First-principles data

| Formula | Symmetry | Case | Functional | Remark | Vacuum work function [eV] | expt. |
|---|---|---|---|---|---|---|
| trigonal intermetallic NbMo<sub>2</sub>(10-10) surface | #164 | 5.3 Å thick film | DFT (PBE) | doubtful: the cells may differ in a second way, such as a distortion that only some of them made, so their differences needn't come from the stated change | 4.11 | - |
| BiSc3Se2Te3S | - | neutral Te vacancy (next to 3 Sc) in a sheet, 20-atom cell | revTPSS | doubtful | 4.55 | - |
| AuGaS2 | R3m | sheet, 4 layers | revPBE+D3(BJ) | doubtful | 4.18 | - |
| Heusler LiAg<sub>2</sub>Sn(110) surface | - | 6.9 Å thick film | DFT (PBEsol) | - | 4.27 | - |
| orthorhombic intermetallic NiCuAl(010) surface | #44 | 5.0 Å thick film | DFT (PBE) | - | 4.41 | - |
| Bi4SSe5 | - | Pb substituting for Bi (site 2 of 4) in a sheet, 1 in 8 | DFT (PBEsol) | doubtful | 5.82 | - |
| intermetallic TiMo | - | (001) thin film, approximately 10 Å thick, {211} in cubic notation, with hafnium replacing the outermost titanium | DFT (PBE) | - | 3.32 | - |
| intermetallic NbCd<sub>3</sub> | - | (111) thin film, approx. thickness 12 Å, Pb instead of the outermost Cd | DFT (PBEsol) | - | 3.97 | - |
| hexagonal intermetallic CoFe(11-20) surface | #187 | 7.5 Å thick film | DFT (PBE) | not the ground state | 4.09 | - |
| cubic platinum nickel silicide (PtNiSi) | #216 | (110) slab, 3.9 Å thick film | DFT (PBEsol) | - | 5.23 | - |
| intermetallic InPb | - | (010) thin film, approximately 10 Å thick, {110} in cubic notation, with thallium replacing the outermost indium | DFT-LDA | - | 3.99 | - |
| face-centered cubic Ru(111) surface | - | 17.6 Å thick film | DFT-LDA | - | 5.33 | Ru (hcp, P63/mmc): work function 4.71 eV (298 K) |
| orthorhombic tantalum niobium nitride (Ta<sub>2</sub>NbN<sub>3</sub>) | #46 | (010) slab, 4.5 Å thick film | DFT (PBE) | - | 4.43 | - |
| CsCl-type PdIn(110) surface | - | 6.9 Å thick film | DFT (PBEsol) | - | 4.51 | - |
| rhombohedral ordered Sc<sub>0.75</sub>In<sub>0.25</sub>N(11-20) surface | #166 | 4.8 Å thick film | DFT (PBEsol) | - | 3.70 | - |
| trigonal intermetallic AuCu<sub>3</sub>Sn<sub>4</sub>(10-10) surface | #164 | 3.7 Å thick film | DFT (PBEsol) | - | 4.36 | - |
| rhombohedral aluminum phosphide (AlP) | #166 | (0001) slab, 19.7 Å thick film | DFT (PBEsol) | - | 4.65 | - |
| hexagonal nickel germanide (Ni<sub>2</sub>Ge) | #194 | (11-20) slab, 4.0 Å thick film | DFT (PBEsol) | - | 4.84 | - |
| PdAu | - | (11-20) film, about 7 Å thick ({110} on the underlying cubic axes) | DFT (PBE) | - | 4.90 | - |
| trigonal intermetallic Al<sub>2</sub>Cu(10-10) surface | #164 | 9.8 Å thick film | r2SCAN meta-GGA | - | 4.02 | - |
| Sb | - | (0001) film, about 15 Å thick | DFT (PBE) | - | 4.27 | - |
| fcc Ti(111) surface | - | 19.0 Å thick film | DFT (PBEsol) | - | 4.55 | Ti (P63/mmc): work function 4.33 eV |
| InS | - | Sb substituting for S in a sheet, 25% Sb | revPBE+D3(BJ) | doubtful | 6.02 | - |
| monoclinic nickel aluminum antimonide (Ni<sub>3</sub>Al<sub>2</sub>Sb<sub>2</sub>) | #8 | (010) slab, 9.8 Å thick film | r2SCAN meta-GGA | - | 4.72 | - |
| orthorhombic intermetallic LiZrNbCu(010) surface | #25 | 10.9 Å thick film | DFT-LDA | - | 3.66 | - |
| tetragonal yttrium copper cobalt phosphide (YCuCoP<sub>2</sub>) | #119 | (100) slab, 3.9 Å thick film | DFT (PBEsol) | - | 4.69 | - |
| orthorhombic titanium niobium oxide (TiNbO<sub>4</sub>) | #65 | (100) slab, 9.9 Å thick film | DFT (PBEsol) | - | 4.78 | - |
| Ga | - | (0001) thin film, approx. thickness 12 Å, In instead of the outermost Ga | r2SCAN+D4 | - | 4.34 | - |
| rhombohedral C | #166 | 2D sheet, number of layers: 1 | DFT (PBE) | - | 4.50 | C (graphene, P63/mmc): work function 4.34 eV (monolayer, film) |
| hcp Pd(10-10) surface | #194 | 18.8 Å thick film | r2SCAN meta-GGA | - | 5.18 | Pd (Fm-3m): work function 5.1 eV (clean surface in vacuum) |
| ZrTeSe | - | 2D sheet | HSE06 hybrid DFT | doubtful: the step to a band edge, which was taken from another method's bands, may not hold here | 5.08 | - |
| tetragonal intermetallic CuPt(110) surface | #123 | 9.8 Å thick film | DFT (PBE) | - | 5.23 | - |